DFT results

Calculations on MnRhPtCu [F-43m] with r2SCAN yield a magnetic moment per atom of 0.00 μB/atom. Calculations on MoPO4 [Cmcm] with r²SCAN+U yield a magnetic moment per atom of 0.00 μB/atom. Calculations on B4Rh15Y5 [No. 123] with r2SCAN yield a magnetic moment per atom of 0.04 μB/atom. Calculations on BiCrIrO6 [No. 102] with r²SCAN+U yield a magnetic moment per atom of 0.22 μB/atom. Calculations on F7MoNa3 [No. 8] with r²SCAN+U yield a magnetic moment per atom of 0.18 μB/atom. With r2SCAN, we obtain for allabogdanite (Fe2P) [Pnma] a magnetic moment per atom of 1.02 μB/atom. Experimentally, Fe2P (hexagonal Fe2P type, P-62m) has a saturation moment per atom of 0.9567 μB (magnetisation). Calculations on Fe4As5O13 [P-1] with r²SCAN+U yield a magnetic moment per atom of 0.18 μB/atom. Calculations on CuFe4Ta [No. 216] with r2SCAN yield a magnetic moment per atom of 1.26 μB/atom. With r2SCAN, we obtain for Co2N2Ra [No. 140] a magnetic moment per atom of 0.00 μB/atom. Calculations on Ni8Zn3Zr [No. 156] with r2SCAN yield a magnetic moment per atom of 0.16 μB/atom. With r²SCAN+U, we obtain for GaK2Np3O12 [No. 2] a magnetic moment per atom of 0.00 μB/atom. With r²SCAN+rVV10, we obtain for Cr2MnTe6V [No. 146] a magnetic moment per atom of 1.21 μB/atom. Calculations on Sc4HfCu5 [P4/mmm] with r2SCAN yield a magnetic moment per atom of 0.03 μB/atom. Calculations on Br9C2Ce5 [No. 62] with r²SCAN+U yield a magnetic moment per atom of 0.00 μB/atom. With r2SCAN, we obtain for GaTi2S4 [Fd-3m] a magnetic moment per atom of 0.00 μB/atom. Calculations on Ba2Sr4Sb3F2 [I4/mmm] with r²SCAN+rVV10 yield a magnetic moment per atom of 0.00 μB/atom.